| crystal | space group | system | theory | remark | theoretical largest spacing between adjacent energy levels near the Fermi level [eV] | theoretical ε(lowest unoccupied) − ε(highest occupied) [eV] | lab value |
|---|---|---|---|---|---|---|---|
| ordered Sn0.5Ge0.5S2 | P3m1, no. 156 | In_Sn defect, on 1 of 4 sublattice sites | PBE+D3(BJ) | - | 0.237 | 0.000 | - |
| ordered AlP0.5As0.5 | Pmn21, no. 31 | neutral H_i defect, supercell of 32 atoms | PBEsol+D3(BJ) | - | 0.870 | 0.000 | - |
| zincblende Si0.5Ge0.5 | F-43m, no. 216 | Sb_Ge defect, on 1 of 16 sublattice sites | GFN1-xTB (tight binding) | - | 0.258 | 0.000 | Si0.5Ge0.5 (alloy, amorphous): optical gap = 1.45 eV (film, hydrogenated a-Si,Ge:H, about 50 at.% Ge, glow discharge, Tauc plot) |
| zincblende GaN | F-43m, no. 216 | Ge_Ga defect, on 1 of 16 sublattice sites | DFT-LDA | - | 1.610 | 0.000 | undoped GaN (zincblende, F-43m): band gap = 3.3 eV (0 K, direct) |
| Sc2MgS4 | I41/amd, no. 141 | - | GGA-PBE | - | 1.460 | 1.460 | Sc2MgS4 (Fd-3m): band gap = 3.0 eV (powder, 300 K, optical) |
| CdHfO3 | R32 | - | HSE06@PBE | - | 3.764 | 3.764 | - |
| TiSiC2 | P63mc, no. 186 | - | HSE06 hybrid DFT | - | 1.663 | 1.663 | - |
| Ba2SrTi3O9 | Pm | neutral Ti vacancy (site 1 of 2), 30-atom cell | r2SCAN meta-GGA | - | 1.914 | 0.000 | - |
| Al2GaIn2P5 | Cm, no. 8 | neutral V_Al defect (site 2 of 2), supercell of 30 atoms | GGA-PBEsol | doubtful: the moment doesn't fit the electron count, so bands are partly filled on this k-mesh | 0.822 | 0.000 | - |
| NbPb2ScO6 | Amm2, no. 38 | - | r2SCAN meta-GGA | - | 3.172 | 3.172 | NbPb2ScO6 (alloy, Pm-3m): band gap = 3.2 eV (optical absorption edge) |
| CrLiO2 | C2/m, no. 12 | - | WC | - | 1.545 | 1.545 | - |
| AlGaIn2As2P2 | P1, no. 1 | Sn_In defect (site 1 of 4), on 1 of 8 sublattice sites | GGA-PBEsol | - | 0.499 | 0.000 | - |
| MgCdZn3O5 | R3m | - | GGA-PBE | - | 0.437 | 0.437 | - |
| HfZn4SiO8 | I-4, no. 82 | neutral Hf_i defect, supercell of 28 atoms | mBJ | - | 1.723 | 1.437 | - |
| defect chalcopyrite Ga2CdSe4 | - | Ge_Ga defect (site 1 of 2), on 1 of 10 sublattice sites | GGA-PBEsol | - | 0.961 | 0.000 | undoped Ga2CdSe4 (defect chalcopyrite, I-4): band gap = 2.43 eV (298 K) |
| BeBr2 | Ibam, no. 72 | Cl_Br defect, on 1 of 20 sublattice sites | HSE06 hybrid DFT | - | 6.617 | 6.617 | - |